HSEsol predicts that PbFe12O19 in P63/mmc has a lattice parameter a of 5.836 angstrom and a unit cell dimension c of 22.809 angstrom. In experiments on PbFe12O19 (P63/mmc), a = 5.89, c = 23.07 Å.

B3LYP predicts that NaCl-type AgF has a lattice parameter a of 5.055 angstrom. When it is measured, a = 4.92 Å (cF8).

vdW-DF-cx gives L12 ScPt3 in Pm-3m, No. 221 a lattice parameter a of 3.960 angstrom. When ScPt3 (Pm-3m) is measured, a = 3.958 Å (diffraction).

GGA-PBEsol gives MnBr2 in P-3m1, No. 164 a lattice parameter a of 3.784 angstrom and a unit cell dimension c of 6.509 angstrom. In experiments on it, a = 3.868 Å (CdI2 type).

GGA-PBEsol predicts that PtSe2 in P-3m1, No. 164 has a lattice parameter a of 3.760 angstrom and a unit cell dimension c of 4.869 angstrom. In the lab, it shows a = 3.724, c = 5.062 Å (trigonal, C6).

PBE0 gives CoP2 in P2_1/c, No. 14 a lattice parameter a of 5.496 angstrom, a unit cell dimension b of 5.508 angstrom, a unit cell dimension c of 5.555 angstrom and a β of 115.63 °. Experimentally, CoP2 (P21/c) has a = 5.55, b = 5.54, c = 5.61 Å (powder, on the paper's own axes).

HSE06 hybrid DFT gives RbPSe6 in Pca21 a lattice parameter a of 12.146 angstrom, a unit cell dimension b of 7.124 angstrom and a unit cell dimension c of 11.753 angstrom. Measurements on it find a = 11.776, b = 6.858, c = 11.46 Å (293 K, diffraction, on the paper's own axes).

rev-vdW-DF2 gives chalcopyrite CdSiP2 a lattice parameter a of 5.692 angstrom and a unit cell dimension c of 10.541 angstrom. When it is measured, a = 5.68, c = 10.44 Å.

vdW-DF3-opt2 gives C15 Laves phase CeIr2 a lattice parameter a of 7.578 angstrom. In the lab, CeIr2 (Fd-3m) shows a = 7.581 Å (single crystal, single-crystal X-ray diffraction).

HSE06 hybrid DFT predicts that IrO2 in P42/mnm has a lattice parameter a of 4.489 angstrom and a unit cell dimension c of 3.141 angstrom. Experiment gives it a = 4.5, c = 3.15 Å (C4 (rutile) type).

OFR2 gives HoIr in Pm-3m a lattice parameter a of 3.368 angstrom. As measured, it has a = 3.383 Å (diffraction).

r²SCAN+rVV10 gives zinc-blende InP a lattice parameter a of 5.886 angstrom. As measured, it has a = 5.87 Å (cubic, single crystal).

optB86b-vdW gives A15 V3Si a lattice parameter a of 4.675 angstrom. In the lab, V3Si (Pm-3n) shows a = 4.726 Å (Cr3Si type).

r2SCAN meta-GGA predicts that Pt2B in P6_3/mmc, No. 194 has a lattice parameter a of 2.926 angstrom and a unit cell dimension c of 10.344 angstrom.

r²SCAN+D4 gives B11 ZrAg in P4/nmm a lattice parameter a of 3.471 angstrom and a unit cell dimension c of 6.592 angstrom. As measured, it has a = 3.468, c = 6.603 Å (diffraction).

HSE06 hybrid DFT predicts that ZnMn2O4 in I41/amd has a lattice parameter a of 5.701 angstrom and a unit cell dimension c of 9.312 angstrom. As measured, it has a = 8.087 Å (spinel, face-centred spinel cell).

r²SCAN+D3 predicts that Ca2Ge in Pnma has a lattice parameter a of 7.569 angstrom, a unit cell dimension b of 4.806 angstrom and a unit cell dimension c of 8.956 angstrom. Experimentally, it has a = 7.734, b = 4.834, c = 9.069 Å (diffraction, on the paper's own axes).

DFT-LDA predicts that holmium orthoferrite (HoFeO3) has a lattice parameter a of 5.434 angstrom, a unit cell dimension b of 7.187 angstrom and a unit cell dimension c of 4.960 angstrom. Experiment gives it a = 5.591, b = 7.602, c = 5.278 Å (orthorhombic perovskite, 300 K, Pnma setting, powder X-ray diffraction, on the paper's own axes).

r²SCAN+rVV10 gives chalcocyanite (CuSO4) a lattice parameter a of 8.380 angstrom, a unit cell dimension b of 6.604 angstrom and a unit cell dimension c of 4.823 angstrom. In experiments on CuSO4 (Pnma), a = 8.396, b = 6.676, c = 4.827 Å (single crystal, 100 K, single-crystal X-ray diffraction, on the paper's own axes).

r²SCAN+rVV10 gives CaC2-type BaC2 a lattice parameter a of 4.349 angstrom and a unit cell dimension c of 7.221 angstrom. In the lab, it shows a = 4.39, c = 7.05 Å.

PBE0 predicts that KAl3(SO4)2(OH)6 in R-3m has a lattice parameter a of 6.999 angstrom and a unit cell dimension c of 17.522 angstrom. In experiments on it, a = 6.97, c = 17.38 Å (alunite).

revPBE+D3 predicts that tetragonal MgF2 has a lattice parameter a of 4.677 angstrom and a unit cell dimension c of 3.094 angstrom. Experiment gives it a = 4.621 Å (tetragonal).

BLYP predicts that full-Heusler Co2MnGe has a lattice parameter a of 5.823 angstrom. When Co2MnGe (Fm-3m) is measured, a = 5.743 Å (Heusler).

LAK predicts that MgB4 in Pnma, No. 62 has a lattice parameter a of 5.558 angstrom, a unit cell dimension b of 4.387 angstrom and a unit cell dimension c of 7.308 angstrom. When it is measured, a = 5.464, b = 4.428, c = 7.472 Å (diffraction, on the paper's own axes).